[GGA-PBEsol] CrV (Fd-3m), (111)-oriented surface, film 16.6 angstroms in thickness: electronic density of states near the Fermi level (within about 0.2 eV) = 0.872 states/eV per atom
[r²SCAN] Pd3Co7 (P-6m2): electronic density of states near the Fermi level (within about 0.4 eV) = 0.867 states/eV per atom, spin polarization near the Fermi level = -68.10 %, largest on-site spin moment = 2.079 Bohr magnetons
[LDA] Nb2Se3 (P3m1), 2D sheet, 3 ML: computed Eg = 0.00 eV; vs lab value: bulk Nb2Se3 (P21/m): band gap = 0 eV (a metal, no gap)
[r²SCAN+D3(BJ)] Cd3Mg2Se2Te3 (Imm2), neutral Te vacancy defect (next to 4 Mg), 30-atom host supercell, chemical potentials taken from the elemental phases (remark: doubtful: it includes the strain energy of another functional's geometry): ΔEf = 4.14 eV
[LDA] Ni4CoHf (F-43m): electronic density of states near the Fermi level (within about 0.4 eV) = 1.385 states/eV per atom, spin polarization near the Fermi level = -45.95 %, largest on-site spin moment = 1.406 Bohr magnetons
[r²SCAN+SOC] GaRh3La2Si4 (P-4m2), neutral Si interstitial, 30 atoms/cell: electronic density of states near the Fermi level (within about 0.4 eV) = 0.433 states/eV per atom
[HSE] ordered Mg0.5Hg0.5S (Cm), (010)-oriented surface, film 3.8 angstroms in thickness: computed direct band gap = 3.095 eV
[PBEsol+U] CoAuNa2O4 (Amm2) (remark: not the ground state; doubtful: the gap is so narrow that the bands may be crossed or inverted): computed Eg = 0.04 eV
[GGA-PBEsol] BaPdIn (P213): bulk modulus B0 = 41 GPa
[GGA-PBEsol] NiCo2VSi5 (Imm2), (100)-oriented surface, film 5.6 angstroms in thickness: surface energy per unit area = 2.12 J/m2
[GGA-PBEsol] β-zirconium monosilicide (Cmcm), Zn substituting for Si, 1/12 substitution: electronic density of states near the Fermi level (within about 0.4 eV) = 0.347 states/eV per atom
[HSE] IrAg2CaF8 (P2/m), neutral H at an interstitial site, 36 atoms/cell: electronic density of states near the Fermi level (within about 0.4 eV) = 0.016 states/eV per atom, total spin moment ms of the cell = 4 Bohr magnetons, largest on-site spin moment = 0.623 Bohr magnetons
[MS0] SnPt3La2 (P6_3/mmc), Sb substituting for Sn, 1/6 substitution (remark: doubtful: it includes the strain energy of another functional's geometry): substitution energy E_sub = -0.55 eV
[BLYP] W2Ta5CN6 (P3m1), O substituting for N (site 3 of 6), with 16.7% oxygen: electronic density of states near the Fermi level (within about 0.4 eV) = 0.326 states/eV per atom
[LDA] rocksalt neptunium monoselenide, (110)-oriented surface, film 12.1 angstroms in thickness: net spin moment = 2.13 μ_B/atom
[HISS] Fe2Mg (Fd-3m), Pb substituting for Mg, 1/8 substitution: electronic density of states near the Fermi level (within about 0.4 eV) = 0.333 states/eV per atom, spin polarization near the Fermi level = -38.64 %, total spin moment ms of the cell = 42.18 Bohr magnetons, largest on-site spin moment = 2.934 Bohr magnetons